DFT results

Formula; Symmetry; System; Method; Remark; Result; experimental value
C6Ta5V; Pmmm; -; r²SCAN+rVV10; -; density of states within about 0.4 eV of the Fermi energy 0.383 states/eV per atom; -
Ir5Mo7Pt3W; Pm; +2% uniaxial strain along [001], other dimensions held; r²SCAN+rVV10; -; "density of states within about 0.4 eV of the Fermi energy 0.577 states/eV per atom; total energy per atom referenced to zero strain 9.958 meV atom⁻¹; σ_uniaxial (tensile > 0) 10.60 GPa"; -
Mo2Se8TaW; P3m1; +1% biaxial strain in the (0001) plane; GFN1-xTB (tight binding); -; "density of states within about 0.4 eV of the Fermi energy 0.284 states/eV per atom; total energy per atom referenced to zero strain 2.070 meV atom⁻¹; average of the two in-plane principal stresses (tension taken as positive) 1.645 GPa"; -
Nb2Ni8TaTi; R3m; -; GGA-PBEsol; -; density of states within about 0.4 eV of the Fermi energy 1.310 states/eV per atom; -
CoMnVS4; Imma; -; GGA-PBE; -; "density of states within about 0.4 eV of the Fermi energy 0.543 states/eV per atom; electron spin polarization in an energy window around E_F 29.67 %; largest atomic spin magnetic moment 3.755 Bohr magnetons"; -
CrO4Ti; Pmn2_1; -; GGA-PBEsol; -; "density of states within about 0.4 eV of the Fermi energy 0.195 states/eV per atom; electron spin polarization in an energy window around E_F 99.77 %; largest atomic spin magnetic moment 1.633 Bohr magnetons"; -
B5CHf2Zr4; P3m1; -2% uniaxial strain along [0001]; GGA-PBEsol; -; "density of states within about 0.4 eV of the Fermi energy 0.504 states/eV per atom; total energy per atom referenced to zero strain 3.365 meV atom⁻¹; σ_uniaxial (tensile > 0) -3.614 GPa"; -
Co5Ge6HfNi; Cmm2; +2.25% uniaxial strain along [100], other dimensions held; GGA-PBEsol; -; "density of states within about 0.4 eV of the Fermi energy 0.727 states/eV per atom; electron spin polarization in an energy window around E_F 1.76 %; largest atomic spin magnetic moment 0.214 Bohr magnetons; total energy per atom referenced to zero strain 5.722 meV atom⁻¹; σ_uniaxial (tensile > 0) 6.410 GPa"; -
HfMoN3Zr; P-3m1; -; GGA-PBE; -; density of states within about 0.4 eV of the Fermi energy 0.463 states/eV per atom; -
Pd; Fm-3m; -; PW91; doubtful; density of states within about 0.4 eV of the Fermi energy 1.667 states/eV per atom; -
L10 CoPt; P4/mmm; spins alternating (100) planes; GGA-PBEsol; -; "density of states within about 0.4 eV of the Fermi energy 1.545 states/eV per atom; largest atomic spin magnetic moment 1.657 Bohr magnetons; ΔE vs. the FM-initialized calculation 101.8 meV per Co atom"; CoPt (P4/mmm): ordered moment = 1.7 μB (for Co, on a powder)
Ti7NiSi8; Pm; -2.4% biaxial strain in the (001) plane; GGA-PBEsol; -; "density of states within about 0.4 eV of the Fermi energy 0.534 states/eV per atom; total energy per atom referenced to zero strain 14.97 meV atom⁻¹; average of the two in-plane principal stresses (tension taken as positive) -7.331 GPa"; -
Nb3Pt4Si4W; Pm; -; vdW-DF; -; density of states within about 0.4 eV of the Fermi energy 0.565 states/eV per atom; -
Ge3Pt4Si3; Pm; +6.75% shear strain between [100] and [001]; LDA; -; density of states within about 0.4 eV of the Fermi energy 0.261 states/eV per atom; -
NbSn3Te8; P-6m2; -; PBE+D3(BJ); -; density of states within about 0.4 eV of the Fermi energy 0.632 states/eV per atom; -
C5Ge5Si6; Cm; -; LDA; -; density of states within about 0.4 eV of the Fermi energy 0.128 states/eV per atom; -